Simulation summary

- Mo4CuGa (I422): PET-OMat-S (machine-learned potential) volume per atom 15.2 Å³/atom
- AgVGe (P4/nmm): DFT-LDA volume per atom 15.2 Å³/atom
- Mo3Rh5 (Amm2): PET-MAD-S 1.6 (machine-learned potential) volume per atom 14.3 Å³/atom
- Zr2Co (I4/mcm): r2SCAN meta-GGA volume per atom 18.4 Å³/atom [experimental value: volume = 18.62 Å³/atom (diffraction)]
- δ′-NbN (P63/mmc): SCAN volume per atom 10.9 Å³/atom [experimental value: volume = 10.55 Å³/atom (diffraction)]
- CsAgC2 (P4/mmm): DFT-LDA volume per atom 27.7 Å³/atom
- baddeleyite-type NbNO: r2SCAN+D3(BJ)-ATM volume per atom 10.7 Å³/atom [experimental value: volume = 10.65 Å³/atom (diffraction)]
- YSc3In2N6 (P2/m): rVV10 volume per atom 12.8 Å³/atom
- CTe2 (Pa-3): rev-vdW-DF2 volume per atom 35.7 Å³/atom
- Nb3V2Cr (Cmmm), under biaxial strain of +2.4% in the (001) plane: r2SCAN meta-GGA volume per atom 15.7 Å³/atom
- Ti2NbAu (P4/mmm): HSE06 hybrid DFT volume per atom 17.0 Å³/atom
- Al2NP (Pmc2_1), -1.5% uniaxial strain parallel to [010]: WC volume per atom 14.8 Å³/atom
- ordered Sn0.4Si0.2Ge0.4 (R3m), under 6 GPa pressure: HISS volume per atom 24.5 Å³/atom
- SnB2TiO6 (R-3): SOGGA volume per atom 11.0 Å³/atom
- Li3PSSe3 (Cm): optB88-vdW volume per atom 22.5 Å³/atom
- Cd2AsBr (I-42d): HSE06 hybrid DFT volume per atom 31.8 Å³/atom
- YScV2O8 (I-4m2): DFT (PBEsol) volume per atom 12.4 Å³/atom
- ZnRhCuSi (F-43m): r2SCAN meta-GGA volume per atom 12.7 Å³/atom
- scheelite-type ScVO4: DFT (PBEsol) volume per atom 10.3 Å³/atom [experimental value: ScVO4 (I41/amd): volume = 11.79 Å³/atom (296 K, diffraction)]
- TiV3Mo2Ru2N4 (C2): r2SCAN meta-GGA volume per atom 11.2 Å³/atom
- MgYZnGa (F-43m): HSE06 hybrid DFT volume per atom 20.3 Å³/atom
- CdHg2Zn2Se5 (I-4m2), under biaxial strain of -1% in the (001) plane: r2SCAN meta-GGA volume per atom 26.3 Å³/atom
- HgGaS2 (I4/mcm): PET-OMAD-S (machine-learned potential) volume per atom 21.4 Å³/atom
- NbAl (Fd-3m): r2SCAN meta-GGA volume per atom 16.7 Å³/atom